DFT results

formula & symmetry & case & measured & theory & remark & result \\
\hline
Rb2SeBr4 & I4/mmm & - & - & SG4 & - & lowest optical phonon at the zone centre (negative if imaginary) 28.27 cm⁻¹; mean electronic relative permittivity 3.253; long-wavelength refractive index (mean over directions) 1.804; birefringence (extraordinary less ordinary index) -0.369 \\
Cu2CdO4 & I41/amd & - & - & PBEsol & doubtful & mean electronic relative permittivity 8.264; long-wavelength refractive index (mean over directions) 2.875 \\
Li3Au3H4F2 & Cm, monoclinic & - & - & r2SCAN50 & doubtful: the cell and its end members may not have kept one structure & energy of mixing from LiAuH2 and LiAuF2 in the R-3m structure -68.20 meV/atom \\
HfGe & P63/mmc & started as wurtzite & - & PET-OMAD-S (machine-learned potential) & - & energy relative to the Fm-3m structure 475.1 meV/atom \\
Ruddlesden-Popper barium orthostannate & I4/mmm, tetragonal & - & - & LDA & - & theoretical band gap 2.74 eV \\
CuZr2N & R-3m, rhombohedral & - & - & PBEsol & without LO-TO splitting & top optical phonon 495 cm-1 \\
NbFeNiGa & I-4m2, tetragonal & - & - & r2SCAN & - & lattice constant a 4.211 Å; lattice constant c 5.952 Å; density 8.722 g/cm³; mean distance to the nearest neighbour 2.578 Å; mean distance from Ga to its 8 nearest neighbours 2.578 Å \\
Hf2AlGe2 & C2/m & - & - & r2SCAN & - & density of states within about 0.4 eV of the Fermi level 0.368 states/eV per atom; highest zone-centre vibration of the computed cell 376.6 cm⁻¹ \\
tetragonal perovskite strontium hafnate & - & (001)-plane biaxial strain: +3% & - & r2SCAN & - & energy relative to the unstrained cell 23.17 meV/atom; mean in-plane stress, positive in tension 8.661 GPa \\
cubic ruthenium ditelluride & - & at p = 1 GPa & - & r2SCAN & - & shear modulus (Hill average) 87.00 GPa; Young's modulus (Hill average) 212.0 GPa; elastic constant C11 273.6 GPa; elastic constant C12 51.58 GPa; elastic constant C44 73.87 GPa \\
rock-salt MgSe & Fm-3m & - & MgSe (zinc blende, F-43m): band gap = 4.05 eV (300 K) & PBE0 & - & theoretical smallest direct gap 4.187 eV \\
MgCd2SnO4 & R3m, rhombohedral & cell parameters taken from MgCd2ZnO4 & - & r2SCAN & - & density of states within about 0.2 eV of the Fermi level 0.140 states/eV per atom \\
Ga3AlPBi2As & Pmm2 & - & - & r2SCAN & - & theoretical band gap 0.00 eV \\
YAgSeS & P3m1 & -1% biaxial strain in the (0001) plane & - & r2SCAN & - & energy relative to the unstrained cell 1.608 meV/atom; mean in-plane stress, positive in tension -1.044 GPa \\
wurtzite gallium nitride & P6_3mc, hexagonal & - & volume = 11.52 Å³/atom (diffraction) & PBEsol & - & volume 11.4 Å³/atom \\
WAu5 & Cmmm, orthorhombic & - & - & LDA & - & density of states within about 0.2 eV of the Fermi level 0.835 states/eV per atom \\
SrSn4Se5 & Immm, orthorhombic & -1% [010] uniaxial strain & - & PET-OMAD-S (machine-learned potential) & - & volume 26.9 Å³/atom \\
Ca2V2O7 (calcium pyrovanadate) & C2/m, monoclinic & - & - & TASK & doubtful & mean electron mass 2.65 m_e \\
GaAlAs2 & P3m1, trigonal & (0001)-plane biaxial strain: +1.5% & - & LDA & - & energy relative to the unstrained cell 4.880 meV/atom; mean in-plane stress, positive in tension 2.444 GPa \\
CaAg2GeSi & I4mm, tetragonal & - & - & HSE06 & doubtful: it includes the strain energy of another functional's geometry & energy of formation -0.28 eV/atom \\
V8Rh & I4/mmm, tetragonal & +2.4% [001] uniaxial strain & - & HSE06 & - & volume 13.1 Å³/atom \\
BaCaAgAu2 & I-4m2, tetragonal & - & - & r2SCAN & - & energy of formation -0.64 eV/atom \\
D022 VPd3 & - & (001)-plane biaxial strain: -1% & - & PBEsol & without LO-TO splitting & top optical phonon 234 cm-1 \\
YAuAgMg & F-43m & - & - & optB86b-vdW & - & energy of formation -0.58 eV/atom \\
VNO2F6 & Cmmm, orthorhombic & at p = 2 GPa & - & HSE06+D3(BJ) & - & volume 11.8 Å³/atom \\
wolframite-type scandium niobate & P2/c, monoclinic & - & - & HSE06 & - & mean distance from Sc to its 6 nearest neighbours 2.119 Å \\
H2InI2Br3 & P1 & - & - & r2SCAN+D4 & - & energy of mixing from H2InI5 and H2InBr5 in the P1 structure 10.89 meV/atom \\
MnNi2O6 & P-31m & - & - & B3LYP & - & theoretical band gap 2.67 eV \\
RbK2Br3 & P-3m1 & - & - & SevenNet-l3i5+D3(BJ) (machine-learned potential) & - & energy of formation -1.98 eV/atom \\
GeSi7 & Pmm2 & - & - & PET-OMat-S (machine-learned potential) & - & volume 20.8 Å³/atom \\
SiAsS & P-1, triclinic & +2.4% [100] uniaxial strain & - & HSE06+D3 & - & lowest optical phonon at the zone centre (negative if imaginary) 111.7 cm⁻¹ \\
MgCuO2 & Cmme, orthorhombic & -3% [010] uniaxial strain & - & HSE06 & - & theoretical band gap 0.00 eV \\